Computed values

SiH3F [Cmc21] by optB86b-vdW → V/N 13.4 Å³ per atom
uranium borocarbide [Cmcm, #63] by r2SCAN → V/N 12.2 Å³ per atom
cubic cesium silver bismuth chloride by HSE06 → V/N 32.3 Å³ per atom [expt.: volume = 31.43 Å³/atom (293 K, diffraction)]
Chevrel-phase CuMo6Se8 by r2SCAN → V/N 20.6 Å³ per atom